Calculated properties

crystal & space group & system & functional & result & measured \\
\hline
TiSn3S7Te & P3m1 & +2.4% uniaxial strain along [11-20], other dimensions held & r²SCAN+rVV10 & mean distance to the nearest neighbour 2.569 Å; shortest distance from Te to its first shell of neighbours 2.898 Å; longest distance from Te to its first shell of neighbours 2.899 Å & - \\
CoInAl4 & Pm & - & DFT (PBEsol) & mean distance from the Al site to its 12 nearest neighbours 2.940 Å & - \\
Mo$_{2}$Zn$_{2}$C & P6$_{3}$/mmc & - & r2SCAN meta-GGA & volume 14.5 Å³/atom & - \\
CaO & - & -1.2% biaxial strain in the (110) plane & HSE06 hybrid DFT & computed band gap 5.26 eV & unstrained CaO (Fm-3m): band gap = 6.9 eV (direct, from optical data) \\
FePtNi$_{4}$ & Cmmm & +4.5% biaxial strain in the (100) plane & EAM (force field) & volume 11.5 Å³/atom & - \\
L12 Fe$_{3}$Ge & - & +2% biaxial strain in the (001) plane & TPSS & density of states within about 0.2 eV of the Fermi level 0.761 states/eV per atom; mean Fermi velocity 2.827 10⁵ m/s; spin polarisation near the Fermi level -20.33 %; largest spin moment on one atom 2.348 μB & unstrained Fe3Ge (Pm-3m): ordered moment = 2.2 μB (for Fe, by magnetisation measurements) \\
In2AlPAs2 & Pm & +2% uniaxial strain along [001] & r2SCAN meta-GGA & longest distance from Al to its first shell of neighbours 2.557 Å; mean transverse strain -0.422 % & - \\
WRu$_{6}$Al$_{5}$ & Cmmm & - & DFT (PBEsol) & computed band gap 0.00 eV & - \\
Fe$_{5}$PtPdNi$_{3}$ & Amm2 & - & DFT (PBEsol) & net magnetic moment 1.60 μB/atom & - \\
Hf$_{2}$VIn & P4/mmm & - & r2SCAN meta-GGA & reflectance at 589 nm 48.37 %; refractive index at 589 nm 4.118; extinction coefficient at 589 nm 2.390; refractive index at 193 nm 1.080; extinction coefficient at 193 nm 2.092 & - \\
wurtzite CdTe & P6$_{3}$mc & - & DFT-LDA & hole mass (harmonic mean over directions) 0.158 m_e & CdTe (F-43m): hole mass = 0.72 mₑ (of the heavy hole) \\
Pd$_{4}$AuCuSn$_{4}$ & Pm & +3.6% uniaxial strain along [010] & r2SCAN meta-GGA & density of states within about 0.2 eV of the Fermi level 0.330 states/eV per atom; uniaxial stress, positive in tension 3.501 GPa & - \\